Calculations on orthorhombic Be4 O1 Te3 (Amm2, #38) with r2SCAN yield an optical reflectance for 589 nm light of 22.51 %, a n at 589 nm of 2.795, an optical extinction coefficient at a wavelength of 589 nm of 0.157, a n at 193 nm of 2.307 and an optical extinction coefficient at a wavelength of 193 nm of 2.459. Calculations on Ni3Pd (Pm-3m) (on the lattice of Ni3Fe) with AM05+SOC yield a DOS within ~0.2 eV of EF of 1.603 states/eV per atom, a largest atomic spin magnetic moment of 0.682 Bohr magnetons and a largest single-atom μ_orb (magnitude) of 0.050 Bohr magnetons. Calculations on rhombohedral Cd1 In1 P1 Se1 (R3m, #160) (ε_[0001] = -4.5%, uniaxial) with PET-OMAD-S (machine-learned potential) yield an energy difference ΔE with respect to the unstrained lattice of 14.18 meV per atom and an axial stress under uniaxial loading (tensile positive) of -3.666 GPa. With HSE06, we obtain for monoclinic Mg1 S2 Se2 Te2 Zn5 (C2, #5) an avg. distance from Mg to its 4 NNs of 2.522 Å and an avg. distance from Zn to its 4 NNs of 2.513 Å. With MACE-MPA-0 (machine-learned potential), we obtain for NiAs-type NbS (ε_[11̄00] = +2%, uniaxial) (remark: without LO-TO splitting) a highest-frequency Γ mode without LO–TO splitting of 379 1/cm. Calculations on Sc2TeS (R3m) (-2% biaxial strain in the (11-20) plane) with PBEsol yield a V/N of 19.8 Å³ per atom. With TPSS, we obtain for tetragonal At3 Ga2 (I4₁/amd, #141) (under biaxial strain of +1.5% in the (110) plane) (remark: doubtful) a DOS within ~0.2 eV of EF of 0.141 states/eV per atom. With PET-OMat-S (machine-learned potential), we obtain for ZrPtCoAl (F-43m) (remark: not the ground state) a compression modulus of 154 GPa. Calculations on rhombohedral Pb3 S3 Se2 Zn2 (R3̄m, #166) with PBEsol yield an enthalpy of formation of -0.48 eV/atom. Calculations on LaCu2AsP (I4mm) with WC yield a DOS within ~0.2 eV of EF of 0.333 states/eV per atom. With r2SCAN0, we obtain for zinc blende MgTe a computed minimum vertical band gap of 4.298 eV. When it is measured, the band gap is 3.6 eV. With LC-ωPBE+SOC, we obtain for Cs4Mg2SnSi (Amm2) (remark: without LO-TO splitting) a highest-frequency Γ mode without LO–TO splitting of 384 1/cm. With PET-OMAD-S (machine-learned potential), we obtain for In2AlGaS4 (P1) a frequency of the lowest Γ-point optical mode (negative values denote imaginary frequencies) of 43.93 1/cm. With HSE06, we obtain for tetragonal In2 N4 Zn1 Zr1 (I4̄, #82) (remark: without LO-TO splitting) a highest-frequency Γ mode without LO–TO splitting of 700 1/cm. With PBEsol, we obtain for tetragonal Cu1 Ga2 Ru1 (P4/mmm, #123) a frequency of the lowest Γ-point optical mode (negative values denote imaginary frequencies) of 72.48 1/cm. With PBEsol, we obtain for rhombohedral Ca1 Se1 Sr1 Te1 (R3m, #160) an enthalpy of formation of -1.86 eV/atom. Calculations on monoclinic Cl1 I1 Sr1 (C2/m, #12) with BEEF-vdW yield a V/N of 39.1 Å³ per atom. With r2SCAN, we obtain for tetragonal Au1 Ba1 Ca1 La2 (P4/mmm, #123) a V/N of 42.3 Å³ per atom. Calculations on orthorhombic Ba1 Y1 (Cmmm, #65) with WC yield a frequency of the lowest Γ-point optical mode (negative values denote imaginary frequencies) of -37.02 1/cm. Calculations on orthorhombic perovskite YInO₃ (under biaxial strain of +0.8% in the (010) plane) with r2SCAN (remark: without LO-TO splitting) yield a highest-frequency Γ mode without LO–TO splitting of 614 1/cm. Experimentally, unstrained YInO3 (P63cm) has a highest zone-centre phonon of 611 cm⁻¹ (powder, 295 K, Raman). Calculations on monoclinic O8 P2 Sr1 Ta1 (C2/m, #12) with HSE06 yield an enthalpy of formation of -2.64 eV/atom. With MS1, we obtain for KYSSe (R3m) an average electron effective mass of 0.59 m0. Calculations on tetragonal Hf1 O8 Sn1 Zr2 (P4̄2m, #111) with r2SCAN+D3(BJ)-ATM yield a direction-averaged optical dielectric constant of 4.909, a long-wavelength index of refraction (isotropic average) of 2.216 and a Δn (ne − no) of -0.009. Calculations on hexagonal Au3 B2 Ba1 (P6/mmm, #191) with r2SCAN yield a product of resistivity and electron mean free path along the c direction of 10.39 10⁻¹⁶ Ω m². Calculations on In3AlP3Sb (R3m) (+3.38% shear strain between [0001] and [11-20]) with HSE06 yield a computed energy band gap of 0.16 eV. Calculations on tetragonal Ga2 Ge1 Mg1 (P4/mmm, #123) with HSE06 (remark: doubtful) yield an avg. Fermi velocity vF of 9.134 10⁵ m/s. Calculations on trigonal S5 Te1 Ti3 (P31m, #157) with rSCAN (remark: doubtful: it includes the strain energy of another functional's geometry) yield an enthalpy of formation of -1.38 eV/atom. With PBEsol, we obtain for NbRh2Cu (P4/mmm) a directionally averaged resistivity–mean free path product of 22.15 10⁻¹⁶ Ω m², a resistivity–mean free path product in the basal plane of 21.14 10⁻¹⁶ Ω m², a product of resistivity and electron mean free path along the c direction of 24.49 10⁻¹⁶ Ω m², an isotropic Poisson ratio (VRH) of 0.307, a polycrystalline P-wave velocity of 6.000 km/s and an aggregate shear-wave velocity VS of 3.169 km/s. Calculations on tetragonal Mg1 Pt2 Ta1 (P4/mmm, #123) with r2SCAN yield a basal-plane ρe-ph at room temperature of 11.21 micro-ohm cm, a phonon-limited electrical resistivity ρc at room temperature of 7.436 micro-ohm cm, an electron-phonon coupling constant λ of 0.282 and an electron mean free path at room temperature of 17.00 nm. Calculations on monoclinic K3 S2 Sc3 Se1 Te3 (Cm, #8) with r2SCAN yield a mh* (harmonic average over directions) of 0.372 m0, a highest Γ-point phonon frequency of the simulation cell of 282.6 1/cm and an enthalpy of mixing ΔH_mix from the R3m end members KScSeTe and KScSTe of 0.823 meV per atom. With mBEEF, we obtain for cubic C1 Mg2 Sc6 (Fm3̄m, #225) an enthalpy of formation of -0.23 eV/atom. Calculations on Ga3Al2Bi3Sb2 (C2) (+1.6% biaxial strain in the (001) plane) with PBEsol (remark: without LO-TO splitting) yield a highest-frequency Γ mode without LO–TO splitting of 285 1/cm.